PBE0 run on Ag2S [Cmcm], ε_biax = -1.2% in the (100) plane finished: calculated band-gap energy = 2.28 eV [measured: unstrained Ag2S (P21/c): band gap = 1.0 eV (diffuse reflectance spectroscopy)]
LAK run on RuCoSi4 [R-3m], at 16 GPa finished: electronic DOS in a window of about ±0.4 eV centered on the Fermi energy = 0.336 states/eV per atom
DFT (PBEsol) run on Ge3Si3N8 [P-6], ε_biax = -0.75% in the (0001) plane finished: calculated band-gap energy = 3.10 eV
PET-MAD-S 1.6 (machine-learned potential) run on In2HgSe4 [I-4], ε_biax = +0.75% in the (001) plane finished: volume per atom = 29.6 A^3/atom [measured: unstrained In2HgSe4 (I-4): volume = 28.00 Å³/atom (diffraction)]
MACE-MPA-0 (machine-learned potential) run on Na2TaNbO6 [R-3] (remark: without LO-TO splitting) finished: highest Γ-point phonon frequency = 909 1/cm
hybrid DFT (HSE06) run on ZnSe, sheet finished: calculated lowest direct bandgap = 2.164 eV
DFT (PBEsol) run on Ti2SiGe [Pmmm], ε_biax = +0.75% in the (001) plane finished: longest Si bond length in the first coordination shell = 2.872 Å, ε_zz (z normal to the (001) plane) = -0.898 %
DFT-LDA run on SiSe2 [I-42d] finished: volume per atom = 24.2 A^3/atom [measured: SiSe2 (Ibam): volume = 28.25 Å³/atom (diffraction)]